At the r²SCAN level, Cd4BeS5 in No. 82 (at 2 GPa) shows a mean atomic volume of 22.0 Å^3/atom.
At the r²SCAN level, Ga2Cu3Ni in No. 164 shows a mean atomic volume of 12.6 Å^3/atom.
At the r2SCAN-L level, TaVP2 in No. 164 shows a mean atomic volume of 14.7 Å^3/atom.
According to OFR2, Ti5Cd in P2/m has a mean atomic volume of 17.3 Å^3/atom.
According to r²SCAN, ZnAg2Sr3 in No. 10 has a mean atomic volume of 29.5 Å^3/atom.
According to r2SCAN+rVV10, CuSrAs in No. 194 has a mean atomic volume of 22.1 Å^3/atom.
At the PET-OMat-S (machine-learned potential) level, WZn3N4 in No. 121 (-2% biaxial strain in the (100) plane) shows a mean atomic volume of 12.3 Å^3/atom.
According to r²SCAN, Ti2MoAlC2 in P3m1 has a mean atomic volume of 12.5 Å^3/atom.
At the rVV10 level, SnTiNb2S8 in No. 2 (+3% uniaxial strain along [001]) shows a mean atomic volume of 21.8 Å^3/atom.
At the GGA-PBEsol level, AlPd2La in No. 166 shows a mean atomic volume of 20.2 Å^3/atom.
At the MACE-MPA-0+D3(BJ) (machine-learned potential) level, CaPbTi2O6 in P4mm shows a mean atomic volume of 12.2 Å^3/atom.
According to r2SCAN+SOC, Cu2In4SbAsTe4 in C222 has a mean atomic volume of 30.9 Å^3/atom.
According to LDA, ytterbium oxide chloride in No. 166 (at 4 GPa) has a mean atomic volume of 16.1 Å^3/atom.
At the PET-OMat-S (machine-learned potential) level, PdHf2Si2 in No. 71 shows a mean atomic volume of 16.7 Å^3/atom.
According to PET-OMat-S (machine-learned potential), GaAuNi2 in No. 123 (-1.2% biaxial strain in the (001) plane) has a mean atomic volume of 13.2 Å^3/atom.
At the HSE06 level, TiW4Ta2 in No. 166 shows a mean atomic volume of 16.4 Å^3/atom.
At the HISS level, Sn3NO4F3 in R3 (at 5 GPa) shows a mean atomic volume of 14.8 Å^3/atom.
According to r2SCAN+rVV10, Sn3Si3N8 in No. 166 has a mean atomic volume of 10.6 Å^3/atom.
At the AM05 level, Al2GaBN4 in No. 82 (-2% biaxial strain in the (001) plane) shows a mean atomic volume of 9.2 Å^3/atom.
At the r²SCAN level, Hg3CdSe3Te in No. 160 shows a mean atomic volume of 30.8 Å^3/atom.
According to GGA-PBEsol, Mg3ZnSe4 in Amm2 has a mean atomic volume of 26.3 Å^3/atom.
At the GGA-PBEsol level, Ga5PAs4 in No. 119 (-1.6% biaxial strain in the (001) plane) shows a mean atomic volume of 21.7 Å^3/atom.
According to r2SCAN+D3(BJ), NaAlP2Se4S2 in P1 has a mean atomic volume of 23.1 Å^3/atom.
According to r²SCAN, RuPtW in No. 129 has a mean atomic volume of 14.9 Å^3/atom.
At the optPBE-vdW level, L10 FeNi in No. 123 (-3% uniaxial strain along [100]) shows a mean atomic volume of 11.2 Å^3/atom. Measurements on unstrained FeNi (P4/mmm) find a volume of 11.49 Å³/atom (diffraction).
At the r2SCAN+rVV10 level, Al2GaScN4 in No. 111 shows a mean atomic volume of 11.6 Å^3/atom.
According to GGA-PBEsol, Sc2HfCu2 in P-3m1 has a mean atomic volume of 18.8 Å^3/atom.
According to GGA-PBEsol, CdK2SiO4 in No. 82 has a mean atomic volume of 15.7 Å^3/atom.
At the MS0 level, Sn2Pb3S3Se2 in No. 160 shows a mean atomic volume of 26.7 Å^3/atom.
According to r²SCAN, Zr2PtH2 in I4/mmm has a mean atomic volume of 13.0 Å^3/atom.
According to GGA-PBEsol, hexagonal lanthanum(III) oxide in No. 164 (+0.75% uniaxial strain along [1-100]) has a mean atomic volume of 16.0 Å^3/atom. Measurements on unstrained La2O3 (Ia-3) find a volume of 18.62 Å³/atom (diffraction).
According to GGA-PBEsol, Al5Ga2As2Sb5 in No. 160 (+2.4% uniaxial strain along [0001]) has a mean atomic volume of 27.5 Å^3/atom.